DFT results

Li2NbAsO6 (R3) by mBJ => calculated direct gap E_g,dir 4.058 eV
indium aluminum antimonide (InAlSb2) (R3m), -3% axial strain along [0001] at fixed cross-section by r2SCAN => calculated direct gap E_g,dir 0.915 eV
SnGeO2 (P4/nmm) by HSE03 => calculated direct gap E_g,dir 2.476 eV
spinel Si3N4 by LDA => calculated direct gap E_g,dir 3.296 eV [expt.: band gap 4.8 eV (c (cubic))]
gallium indium nitride (Ga2InN3) (P-3m1) by LDA => calculated direct gap E_g,dir 1.130 eV
magnesium zinc selenide (Mg5ZnSe6) (P4/mmm) by HSEsol => calculated direct gap E_g,dir 1.791 eV
gallium aluminum antimonide (Ga2AlSb3) (P3m1) by B3LYP => calculated direct gap E_g,dir 1.306 eV
CuAu-ordered AlInAs2 (P-4m2), +1.2% biaxial strain in the (001) plane by HSE06@PBE => calculated direct gap E_g,dir 1.355 eV
Ca2TiPbO6 (P4/mmm) by r2SCAN => calculated direct gap E_g,dir 2.387 eV
GaAlAsBi (I2_12_12_1), biaxial ε_∥ = +2%, (001) plane by PBE0 (remark: doubtful: the run may have ended in a false, metastable or unconverged electronic or spin state) => calculated direct gap E_g,dir 0.259 eV
titanium tin oxide (Ti2SnO6) (C2) by PBE+SOC => calculated direct gap E_g,dir 3.663 eV
Cd8Se3Te5 (Pm), -3.6% axial strain along [010] at fixed cross-section by HSE03 => calculated direct gap E_g,dir 0.871 eV
rock-salt RbH (Fm-3m) by GW (G0W0 from PBE) => calculated direct gap E_g,dir 5.263 eV [expt.: optical gap 4.91 eV (at an unstated temperature, by optical transmission)]
CdMg2ZnS3Se (Cm) by PBE0@PBE => calculated direct gap E_g,dir 3.737 eV
lithium fluoride (LiF) by r2SCAN => calculated direct gap E_g,dir 10.63 eV [expt.: band gap 13.7 eV (single crystal, direct)]
lead zirconium titanium oxide (Pb2ZrTiO6) (Amm2) by HSE06 => calculated direct gap E_g,dir 3.314 eV
alpha-PbO2-type SnO2, uniaxially strained by -0.75% along [100] by HSE03 => calculated direct gap E_g,dir 2.861 eV [expt.: SnO2 (Pbcn): band gap 3.74 eV (film, optical transmission)]
beta-Li3PO4, biaxial ε_∥ = -0.75%, (100) plane by HSE06@PBE => calculated direct gap E_g,dir 7.885 eV [expt.: unstrained Li3PO4 (γ, Pnma): band gap 8.0 eV (single crystal)]
orthorhombic SnF2, uniaxially strained by -1% along [100] by rev-vdW-DF2 => calculated direct gap E_g,dir 3.852 eV
B2NP (Cmm2) by HSE06@PBE => calculated direct gap E_g,dir 1.812 eV
barium lead zirconium oxide (BaPbZr2O6) (Pmm2), biaxial ε_∥ = -1.5%, (001) plane by vdW-DF => calculated direct gap E_g,dir 3.565 eV
WSSe (R3m) by PBE => calculated direct gap E_g,dir 1.818 eV [expt.: WSSe (alloy, P63/mmc): optical gap 1.77 eV (1 layer, micro-photoluminescence peak)]
sodium platinum oxide (Na2PtO3) (Fddd) by PBE => calculated direct gap E_g,dir 1.546 eV
Ge3Si3N8 (Imm2), biaxial ε_∥ = +0.75%, (100) plane by PBE => calculated direct gap E_g,dir 2.087 eV
WMo3SSe7, sheet, +2% biaxial strain in its plane by r2SCAN => calculated direct gap E_g,dir 1.365 eV
h-BN by PBE0 => calculated direct gap E_g,dir 5.574 eV [expt.: BN (hexagonal layered, P63/mmc): smallest direct gap 6.36 eV (film, 300 K, photocurrent excitation spectroscopy)]
SnSiC2 (P3m1), -2.25% biaxial strain in the (0001) plane by PBEsol => calculated direct gap E_g,dir 2.078 eV
Mg4OSe3 (R3m) by HSE06 => calculated direct gap E_g,dir 2.333 eV
Ag5PS4Cl2 (Amm2), biaxial ε_∥ = -0.8%, (010) plane by HSE06@PBE => calculated direct gap E_g,dir 2.833 eV
YbTe (Fm-3m) by HSE06 (remark: 4f levels left out) => calculated direct gap E_g,dir 3.295 eV
gallium aluminum indium oxide (GaAl2InO6) (Cm) by HSE06@PBE => calculated direct gap E_g,dir 3.859 eV
Rb2Mg2SbBi (P4mm), in the K2Mg2SbBi lattice by HSE06@PBE => calculated direct gap E_g,dir 1.551 eV